1. Li2AgF6 in C2/m: HSE06 theoretical direct band gap 2.24 eV, D_calc 4.00 g/cm^3
2. orthorhombic GeLi2O3 in Cmc21: r²SCANh theoretical direct band gap 5.56 eV, D_calc 3.56 g/cm^3, decomposition energy ΔEd (compound minus competing phases) 6 meV per atom [measured: optical gap = 6.0 eV, density = 3.53 g/cm³ (orthorhombic)]
3. trigonal MnO2Zn in P3m1: r²SCAN+U theoretical direct band gap 0.79 eV
4. hexagonal CaGa2P2 in P63/mmc: r2SCAN theoretical direct band gap 1.30 eV
5. AsHBr2 in Cmc21: rev-vdW-DF2 theoretical direct band gap 2.30 eV
6. antifluorite Rb2Te in Fm-3m: PBE theoretical direct band gap 2.08 eV
7. TaBO4 in I41/amd: r²SCANh theoretical direct band gap 5.02 eV, D_calc 8.06 g/cm^3, decomposition energy ΔEd (compound minus competing phases) -75 meV per atom [measured: density = 7.86 g/cm³ (behierite)]
8. rhombohedral Ag2I3K in R3m: HSEsol theoretical direct band gap 1.44 eV, D_calc 4.75 g/cm^3, decomposition energy ΔEd (compound minus competing phases) 42 meV per atom
9. orthorhombic BeCa2P2 in Pnma: HSE06 theoretical direct band gap 0.93 eV
10. monoclinic F3Ni in C2/c: r²SCAN+U theoretical direct band gap 0.13 eV
11. orthorhombic LaLuS3 in Cmcm: r2SCAN theoretical direct band gap 1.55 eV
12. hexagonal H in P63/mmc: HSE06 theoretical direct band gap 10.37 eV [measured: H2 (solid, P63/mmc): band gap = 15.0 eV (solid molecular hydrogen)]
13. triclinic InTe3Tl3 in P-1: r²SCAN+rVV10 theoretical direct band gap 1.02 eV
14. trigonal Au3S2Tl in P-3m1: HSE06 theoretical direct band gap 2.31 eV, D_calc 8.46 g/cm^3, decomposition energy ΔEd (compound minus competing phases) 50 meV per atom
15. rhombohedral AuF6K in R-3: HSE06 theoretical direct band gap 4.46 eV
16. tetragonal F2LiNTh in I41/amd: HSE06 theoretical direct band gap 3.91 eV
17. RaBaBr4 in P21/m: HSE06 theoretical direct band gap 5.46 eV
18. orthorhombic LaS3Y in Pnma: r²SCANh theoretical direct band gap 1.72 eV, D_calc 4.59 g/cm^3, decomposition energy ΔEd (compound minus competing phases) 9 meV per atom [measured: LaS3Y (P21/m): band gap = 2.0 eV (at an unstated temperature)]
19. cubic BeF4Li2 in Fd-3m: r²SCAN0 theoretical direct band gap 13.10 eV, D_calc 2.92 g/cm^3, decomposition energy ΔEd (compound minus competing phases) 14 meV per atom
20. SrFeF4 in I4/mcm: PBE theoretical direct band gap 0.76 eV
21. monoclinic BIN in P21/c: HSE06 theoretical direct band gap 1.47 eV, theoretical energy gap including spin-orbit interaction 1.33 eV
22. triclinic Br12Li5Tl3 in P1: HSE06 theoretical direct band gap 2.47 eV
23. tetragonal H4MgP2 in I-4m2: r2SCAN theoretical direct band gap 3.95 eV
24. hexagonal Te2W in P63mc: HSE06 theoretical direct band gap 1.43 eV